Calculated properties

With r²SCAN, we obtain for trigonal LiOs$_2$Be$_7$Si$_2$ in P3m1 a density of 7.38 g/cm³, an energy above competing phases of 36 meV/atom, a cohesive energy of 4.80 eV/atom and a states at Fermi level of 0.33 per eV per atom.
Calculations on cubic Li$_2$ZnGa in F$\bar{4}$3m (pair: Ga Zn) with a learned potential, in random cells that it relaxed and DFT didn't yield an ordering energy by a learned potential, in cells that it relaxed and DFT didn't of 14 meV per atom.
Calculations on hexagonal LuTe in P$\bar{6}$m2 with r²SCAN yield a volume of 27.8 Å³ per atom. Measurements on LuTe (Fm-3m) find a volume of 26.48 Å³/atom (diffraction).
With r²SCAN, we obtain for ThCo2Be2 in I4/mmm a phonon-limited resistivity at 300 K along the best direction in r2SCAN of 11.31 μΩ cm, a ratio of the highest to the lowest resistivity by direction in r2SCAN of 3.29, a phonon-limited resistivity at 77 K by Ziman's formula in r2SCAN of 3.34 μΩ cm, a rise of the phonon-limited resistivity with temperature at 300 K in r2SCAN of 0.381 % per K, a Drude lifetime of the electrons at 300 K in r2SCAN of 13.1 fs and a plasma energy in r2SCAN of 4.21 eV.
Calculations on NaBiF4 in P4/mmm with PBE yield a volume of 14.9 Å³ per atom.
With r²SCAN, we obtain for orthorhombic ZrSn$_2$O$_6$ in Cmmm a density of 6.33 g/cm³, an energy above competing phases of 27 meV/atom and a cohesive energy of 5.72 eV/atom.
Calculations on InPo in Pm-3m with r²SCAN+rVV10 yield a density of 8.85 g/cm³, a cohesive energy of 2.58 eV/atom and a states at Fermi level of 0.67 per eV per atom.
Calculations on rock-salt LaBi with r²SCAN+rVV10 yield a density of 7.94 g/cm³, an energy above competing phases of -253 meV/atom, a cohesive energy of 4.69 eV/atom and a states at Fermi level of 0.08 per eV per atom.
Calculations on monoclinic RhBO$_3$ in C2/c with r²SCAN yield a calculated least direct gap of 1.24 eV.
Calculations on MgPt2Zn in P4/mmm with r²SCAN yield a density of 13.46 g/cm³, a cohesive energy of 4.41 eV/atom and a states at Fermi level of 0.216 per eV per atom.
With PBE, we obtain for rhombohedral Sc$_2$TiSb$_3$ in R$\bar{3}$m an energy of formation of -0.77 eV per atom.
With r²SCAN, we obtain for trigonal Au$_3$InBi$_2$ in P3m1 a density of 12.36 g/cm³, an energy above competing phases of 30 meV/atom, a cohesive energy of 2.94 eV/atom and a states at Fermi level of 0.41 per eV per atom.